First-principles data

Ga4Al2N5P (Cm, No. 8), neutral Vac(Ga) defect (site 1 of 4), 36-site supercell / PBEsol / largest spin moment on one atom 0.264 μB
FrAgSnCl2F4 (C2, No. 5) / HISS / volume 26.1 Å³ per atom
Ti2TaGe (P4/mmm), (110) surface, 4.7 Å film / HSE12+SOC / theoretical band gap 0.00 eV
TaNi6Ga (P4/mmm, No. 123), neutral Ni(Ga) defect, relative to the pure elements, supercell of 32 atoms / optPBE-vdW (remark: doubtful: it includes the strain energy of another functional's geometry) / defect formation energy 1.39 eV
ZrW2MoS8 (Pmm2, No. 25) / rSCAN / density of states within about 0.4 eV of the Fermi level 0.248 states/eV per atom
IrSnSe (P2_1/c, No. 14) / LDA / theoretical widest gap near the Fermi level 0.466 eV / theoretical gap between filled and empty levels 0.466 eV
FeCo4Ni8 (C2/m), (100) surface, 11.6 Å film / r2SCAN / net moment 1.25 μB per atom
CuGaSn2O6 (R3, No. 146) / PBEsol / volume 11.4 Å³ per atom
As3Se2 (R-3m, No. 166), Pb(As) defect (3-fold site), substitution level 1/21 / r²SCAN+D3(BJ) / density of states within about 0.4 eV of the Fermi level 0.290 states/eV per atom
Ti2Ru (P4/mmm, No. 123), neutral Vac(Ru) defect, 24-site supercell / AM05 / density of states within about 0.4 eV of the Fermi level 0.979 states/eV per atom
CsFeS2O8 (P-3, No. 147), N(O) defect (2-fold site), dopant: N, 4.17% / r²SCAN-L (remark: not the ground state) / net spin moment of the cell 14 μB / largest spin moment on one atom 4.050 μB
Hf2TiNi (P4/mmm), (110) surface, 11.0 Å film / PBEsol / density of states within about 0.2 eV of the Fermi level 1.118 states/eV per atom
LaCoC (010) (P2_1/c, No. 14), slab thickness = 9.4 Å / LDA / surface energy 1.63 J/m²
Ca2SF2, film with its surfaces parallel to the (11-20) planes, ≈10-Å-thick layer with the outermost Ca substituted by Zn, indices in the ordered crystal's lattice basis / HSE06 / theoretical band gap 3.82 eV
hexagonal Cr2N, Ti(Cr) defect, substitution level 1/18 / PET-OMat-S (machine-learned potential) / substitution energy -1.46 eV
Zr2Nb2Pd (I4/mmm) / MACE-MPA-0 (machine-learned potential) / lowest optical phonon at the zone centre (negative if imaginary) 87.87 cm⁻¹
PdAu2Zn2 (R-3m, No. 166), neutral Vac(Au) defect, 35-site supercell / optB86b-vdW / density of states within about 0.4 eV of the Fermi level 0.256 states/eV per atom
Pt2SSe2Te (Pm, No. 6), P(Te) defect (site 2 of 2), substitution level 1/4 / r²SCAN+D3(BJ) / substitution energy 0.25 eV
Zn2GaMg (P-1, No. 2) / HSE06 / density of states within about 0.4 eV of the Fermi level 0.294 states/eV per atom
ZnIn5Ga4 (C2/m, No. 12) / r²SCAN+D3(BJ)-ATM (remark: doubtful) / density of states within about 0.2 eV of the Fermi level 0.361 states/eV per atom
ReSTe (F-43m), Ge substituting for Re, 1 in 16 / optB86b-vdW (remark: doubtful: it includes the strain energy of another functional's geometry) / substitution energy 1.62 eV
V4CP2N (P-3m1, No. 164), neutral N(P) defect, 32-site supercell / PBEsol / density of states within about 0.4 eV of the Fermi level 0.613 states/eV per atom
USb (110) (Pm-3m, No. 221), slab thickness = 10.4 Å / PBEsol / surface energy 0.96 J/m²
Ca2Pd2Au3 (C2/m, No. 12) / SevenNet-l3i5 (machine-learned potential) / volume 21.0 Å³ per atom
In2Ga3Al2P7 (R3m, No. 160) / HSE06 / theoretical widest gap near the Fermi level 1.844 eV / theoretical gap between filled and empty levels 1.844 eV
spinel ZnGa2O4, Nb(Zn) defect, substitution level 1/4 / r2SCAN (remark: doubtful: the moment doesn't fit the electron count, so bands are partly filled on this k-mesh) / net spin moment of the cell 2.125 μB / largest spin moment on one atom 1.133 μB
Cu2InAlTe4 (100) (I-42m, No. 121), slab thickness = 6.1 Å / PBEsol / electron affinity 3.85 eV
Sc6SiSe3S2 (C2/m), (010) surface, 11.2 Å film / HSEsol / theoretical band gap 0.00 eV
Sn2TiO4 (P4_2/mbc, No. 135) / HSE06 / lattice constant a 8.539 Å / lattice constant c 5.913 Å [expt.: a = 8.492, c = 5.923 Å (X-ray diffraction)]
Mg2MnGaN4 (Pmn2_1, No. 31) / WC (remark: doubtful: it includes the strain energy of another functional's geometry) / energy of formation -0.74 eV per atom
Ge2SbS3 (P-1, No. 2) / r²SCAN+rVV10 / lattice constant a 3.563 Å / lattice constant b 7.526 Å / lattice constant c 10.54 Å
MoIr3 (P6_3/mmc, No. 194), Lu(Mo) defect, substitution level 1/6 / r2SCAN / substitution energy -1.19 eV